Rh4PbBiSb2 (Pm) by DFT (r2SCAN) => formation energy from the elements -0.37 eV per atom
AcSn2Br7 (C2/c) by r2SCAN+rVV10 => formation energy from the elements -1.40 eV per atom
CrVO3 (P2/c, #13) by r2SCAN+U => formation energy from the elements -2.44 eV per atom
LiMn4O8 (Cm, #8) by r2SCAN+U+rVV10 => formation energy from the elements -1.92 eV per atom
Rb2V2OS2 (I4/mmm, #139) by r2SCAN+rVV10 => formation energy from the elements -1.53 eV per atom
LiCdBO3 (P-1) by r2SCANh => formation energy from the elements -2.16 eV per atom
NaEuOs4P4 (P4/mmm, #123) by DFT (r2SCAN) => formation energy from the elements -0.60 eV per atom
Lu3GaGe (Pmc21) by DFT (r2SCAN) => formation energy from the elements -0.72 eV per atom
SrNdTi2O6 (Pmn21) by DFT (PBE) => formation energy from the elements -3.16 eV per atom
TiMnAs (P-62m, #189) by DFT (PBE) => formation energy from the elements -0.66 eV per atom
CuNbI6 (P-1, #2) by r2SCAN+rVV10 => formation energy from the elements -0.43 eV per atom
Cs2Zn3SnAs4 (P42/mcm, #132) by r2SCAN+rVV10 => formation energy from the elements -0.46 eV per atom
LuIr7 (Fm-3m, #225) by DFT (PBE) => formation energy from the elements -0.25 eV per atom
α-cadmium indium selenide by r2SCAN+rVV10 => formation energy from the elements -0.71 eV per atom
ZnBeGe2N4 (P-42m) by r2SCAN+rVV10 => formation energy from the elements -0.55 eV per atom
Cs2SnI2Cl2 (Fmm2) by DFT (r2SCAN) => formation energy from the elements -1.57 eV per atom
RbLiCr2O4 (R-3m, #166) by r2SCAN+U => formation energy from the elements -2.18 eV per atom
Al3O4F (P-1, #2) by r2SCAN+rVV10 => formation energy from the elements -3.43 eV per atom
BAsO3 (P1, #1) by DFT (r2SCAN) => formation energy from the elements -1.87 eV per atom
TlFe2F7 (P21, #4) by r2SCAN+U => formation energy from the elements -2.50 eV per atom
FeCoP (P-62m, #189) by DFT (PBE) => formation energy from the elements -0.55 eV per atom
alpha-potassium lutetium double tungstate by DFT (r2SCAN) => formation energy from the elements -2.76 eV per atom
LaTeI (Pnma, #62) by r2SCAN+D4 => formation energy from the elements -1.82 eV per atom
TiS2 (Pnma) by DFT (PBE) => formation energy from the elements -1.02 eV per atom; vs expt.: TiS2 (P-3m1): formation enthalpy -407 kJ/mol, or -1.406 eV/atom (powder, thermochemical tables of Kubaschewski et al.)